Crystal; Symmetry; Case; Theory; Result; experiment
Hf-Cu-Al compound Hf2CuAl3; R-3m; -; r2SCAN meta-GGA; bulk modulus B 134 GPa; -
strontium platinum indium germanide SrPt2InGe; P4/nmm; (1 1 1) facet; r2SCAN meta-GGA; work function 3.61 eV; -
rock-salt KCl; Fm-3m; (100) surface; r2SCAN meta-GGA; surface energy γ 0.15 J m-2; surface energy = 0.11 J/m² (NaCl structure, (100) face)
scandium indium sulfide ScIn3S6; Pm; -; r2SCAN+rVV10; total magnetic moment per atom 0.00 μB/atom; -
Au2TiAl; Fm-3m; -; DFT (PBEsol); total magnetic moment per atom 0.00 μB/atom; -
Ta7Co6; R-3m; compare: mixture; DFT-LDA; computed LDA band gap 0.00 eV; -
strontium nickel copper phosphide Sr3Ni2Cu4P6; Immm; -; r2SCAN+rVV10; total magnetic moment per atom 0.00 μB/atom; -
Ti2WO6; P42/mnm; -; r2SCAN meta-GGA; "density 6.48 g/cm³; formation energy with respect to competing phases 61 meV per atom; cohesive energy of the solid 6.68 eV atom⁻¹"; -
BiGeTe3; P-31m; -; HSE06+D3; average volume per atom 31.3 Å³/atom; -
barium cobalt iridium oxide Ba3CoIr2O9; P63/mmc; -; r2SCAN meta-GGA; computed bandgap energy 0.00 eV; -
Ti7Sn4; P63/mmc; -; r2SCAN meta-GGA; "density 6.41 g/cm³; formation energy with respect to competing phases 9 meV per atom; cohesive energy of the solid 4.54 eV atom⁻¹; DOS at EF 0.59 per eV per atom"; -
Magnéli phase Ti6O11; P-1; -; r2SCAN meta-GGA; average volume per atom 10.5 Å³/atom; volume = 10.53 Å³/atom (diffraction)